MgZn3O4 (P-43m); PBE; computed band gap: 1.30 eV [experimental value: MgZn3O4 (alloy, P63mc): band gap 3.83 eV (film, optical absorption)]